tetragonal Mn₅FeIr₄ (I4₁md)
functional: DFT-r2SCAN
maximum on-site magnetic moment: 3.57 μB
μ0M: 0.00 T
abs(P(EF)): 0.0 %
energy advantage of parallel spin alignment over the best alternative arrangement: -316 meV per magnetic atom

V2F5 (C2/c)
functional: DFT-r2SCAN
maximum on-site magnetic moment: 2.09 μB
μ0M: 0.67 T
energy advantage of parallel spin alignment over the best alternative arrangement: 3.6 meV per magnetic atom

Mn2Au (I4/mmm)
functional: DFT-PBE
maximum on-site magnetic moment: 3.48 μB
μ0M: 0.00 T
abs(P(EF)): 0.0 %
energy advantage of parallel spin alignment over the best alternative arrangement: -382 meV per magnetic atom
experimental value: ordered moment = 4.56 μB (single crystal, for Mn, 295 K, single-crystal neutron diffraction)

orthorhombic CuGeSiO₅ (Imm2)
functional: r²SCAN+rVV10
maximum on-site magnetic moment: 0.69 μB
μ0M: 0.00 T
energy advantage of parallel spin alignment over the best alternative arrangement: -4 meV per magnetic atom

orthorhombic Zr₅Fe₂H₁₂ (Cmmm)
functional: DFT-r2SCAN
maximum on-site magnetic moment: 1.75 μB
μ0M: 0.00 T
abs(P(EF)): 0.0 %
energy advantage of parallel spin alignment over the best alternative arrangement: -78 meV per magnetic atom

monoclinic LiMnFeO₄ (Cm)
functional: r²SCAN+U
maximum on-site magnetic moment: 3.89 μB
μ0M: 0.00 T
energy advantage of parallel spin alignment over the best alternative arrangement: -102 meV per magnetic atom

orthorhombic Fe₂B (Fddd)
functional: DFT-PBE
maximum on-site magnetic moment: 1.86 μB
μ0M: 1.55 T
abs(P(EF)): 14 %
energy advantage of parallel spin alignment over the best alternative arrangement: 91 meV per magnetic atom
experimental value: Fe2B (tetragonal CuAl2-type, I4/mcm): ordered moment = 1.9 μB (for Fe); Fe2B (tetragonal, I4/mcm): saturation magnetisation = 1.596 T (293 K)

SrCuSi2O6 (P-1)
functional: DFT-r2SCAN
maximum on-site magnetic moment: 0.69 μB
μ0M: 0.00 T
energy advantage of parallel spin alignment over the best alternative arrangement: -4 meV per magnetic atom

SnReF8 (P4/mmm)
functional: r²SCAN+rVV10
maximum on-site magnetic moment: 1.34 μB
μ0M: 0.00 T
energy advantage of parallel spin alignment over the best alternative arrangement: -155 meV per magnetic atom

Na4CuF6 (P-1)
functional: DFT-r2SCAN
remark: the magnetic order is undecided
maximum on-site magnetic moment: 0.76 μB
μ0M: 0.08 T
energy advantage of parallel spin alignment over the best alternative arrangement: 0.0 meV per magnetic atom

trigonal Ti₂CoCu (P3m1)
functional: DFT-r2SCAN
maximum on-site magnetic moment: 1.54 μB
μ0M: 0.00 T
abs(P(EF)): 50 %

rhombohedral NaMnCrCl₆ (R3)
functional: DFT-r2SCAN
maximum on-site magnetic moment: 4.39 μB
μ0M: 0.46 T
energy advantage of parallel spin alignment over the best alternative arrangement: 10 meV per magnetic atom